Simulation summary

defect chalcopyrite ZnGa$_2$Se$_4$ by HSE06@PBE -> calculated E$_g$ 2.2 eV; vs experiment: band gap = 2.2 eV (defect chalcopyrite, 298 K, approximate)
monoclinic PdRuIrNiSi$_8$ (P2/m) by PET-OMat-S (machine-learned potential) -> speed of sound (shear waves, polycrystal) 2.279 km/s, elastic Debye temperature θ$_D$ 310.8 K
hexagonal TiO$_2$ (P6$_3$/mmc) by WC -> atomic volume 24 Å³/atom; vs experiment: TiO2 (P42/mnm): volume = 10.41 Å³/atom (diffraction)
(10-10) α-GaN surface, 11.0 Å thick by DFT-PBEsol -> electron affinity χ 4.1 eV; vs experiment: electron affinity = 4.06 eV ((10-10) face, scanning tunnelling spectroscopy in vacuum)
CdBiO2Br (P21/m) by DFT-PBEsol -> lattice constant a 6.364 Å, unit-cell parameter b 4.183 Å, lattice parameter c 7.581 Å, density 7.231 g cm⁻³, average nearest-neighbour interatomic distance 2.278 Å, lattice angle β of the conventional cell 99.54 °
MnVO4 (Cmmm) by PET-OMat-S (machine-learned potential) -> softest optical mode frequency at q = 0 (negative if unstable) 104.8 cm⁻¹
trigonal TaMoS$_2$Se$_2$ (P3m1), point defect Sb$_{Ta}$, 1-in-4 replacement by PET-OMAD-S (machine-learned potential) (remark: doubtful: it includes the strain energy of another functional's geometry) -> energy of substitution 4.4 eV
(100) γ-P$_3$N$_5$ surface, 5.2 Å thick by DFT-r2SCAN -> ionization energy 7.0 eV
hexagonal BeZrB (P-6m2) by DFT-PBEsol -> electronic DOS in a window of about ±0.2 eV centered on the Fermi energy 0.381 states/eV per atom, mean Fermi velocity ⟨v$_F$⟩ 5.668 10⁵ m/s
(100) orthorhombic WMoN$_2$ surface (Imm2), 4.3 Å thick by DFT (LDA) -> work function Φ 4.3 eV
Li2AgAlN2 (Pmn21), (100) surface, 6.4 Å film by DFT-PBE (remark: doubtful: the cells may differ in a second way, such as a distortion that only some of them made, so their differences needn't come from the stated change) -> electron affinity χ 1.8 eV
CaPd2Si2 (Fmmm) by DFT-r2SCAN -> electronic DOS in a window of about ±0.4 eV centered on the Fermi energy 0.477 states/eV per atom
orthorhombic HfZrC (Pmn2$_1$) by r²SCAN+SOC -> electronic DOS in a window of about ±0.4 eV centered on the Fermi energy 0.572 states/eV per atom
monteponite (CdO), point defect V$_{Cd}^{0}$, cell size N$_{atoms}$ = 32 by PBE+U (remark: doubtful) -> electronic DOS in a window of about ±0.4 eV centered on the Fermi energy 0.328 states/eV per atom
Na2Li4InSb (R-3m), neutral In vacancy, 32-atom cell, from the pure elements by PBE+D3 (remark: doubtful: it includes the strain energy of another functional's geometry) -> ΔE$_f$ 1.4 eV
SiO$_2$, (100)-oriented slab, thickness of about 8 Å, with substitution of the outermost O by Se by DFT-r2SCAN -> electronic DOS in a window of about ±0.2 eV centered on the Fermi energy 0.077 states/eV per atom
(100) β-NaFeO2-type MgSiN$_2$ surface, 10.6 Å thick by PW91 -> ionization energy 4.8 eV
(11-20) rhombohedral PbSiC$_2$ surface (R3m), 8.5 Å thick by DFT-PBEsol -> work function Φ 4.5 eV
(001) tetragonal Ru$_2$Al$_3$ surface (I4/mmm), 7.1 Å thick by DFT-PBEsol -> work function Φ 3.4 eV
(110) tetragonal ZrTiN$_2$ surface (P4/mmm), 8.8 Å thick by DFT-PBEsol -> work function Φ 2.4 eV
(101) tetragonal BeTa$_2$ surface (I4/mcm), 7.5 Å thick by DFT-PBEsol -> work function Φ 4.1 eV
tetragonal Zn$_2$SiO$_4$ (I-42d), point defect Zn$_{i}^{0}$, 28-atom supercell, referenced to the pure elements by DFT-PBE -> ΔE$_f$ 4.1 eV
rhombohedral Ti$_3$SnO$_8$ (R-3) by DFT-HSE06 -> calculated E$_g$ 3.1 eV
rhombohedral NbSTe (R3m), nanosheet, 2-layer stack by PBE+D3(BJ) (remark: doubtful) -> work function Φ 4.9 eV
trigonal BeZnSeTe (P3m1) by DFT-r2SCAN -> calculated E$_g$ 1.7 eV
(110) zircon-type LuPO$_4$ surface (I4$_1$/amd), 4.8 Å thick by DFT-PBEsol -> electron affinity χ 3.2 eV
(010) orthorhombic CaMgSi surface (Pnma), 6.6 Å thick by DFT-PBEsol -> electron affinity χ 3.7 eV
trigonal PbSbAsO$_6$ (P312) by DFT-r2SCAN -> m$_h$* (harmonic average over directions) 0.662 m0
CsTlClI (P4mm), (110) surface, 10.2 Å film by DFT (LDA) -> electron affinity χ 2.5 eV
(11-20) hexagonal ScIn$_2$GaO$_6$ surface (P-6m2), 5.1 Å thick by DFT-PBE -> electron affinity χ 4.2 eV
trigonal AlBP$_2$ (P3m1) by HSE06@PBE -> calculated E$_g$ 1.2 eV
CaC2-type LaC$_2$, point defect V$_{La}^{0}$, cell size N$_{atoms}$ = 24 by DFT-PBEsol -> electronic DOS in a window of about ±0.4 eV centered on the Fermi energy 0.260 states/eV per atom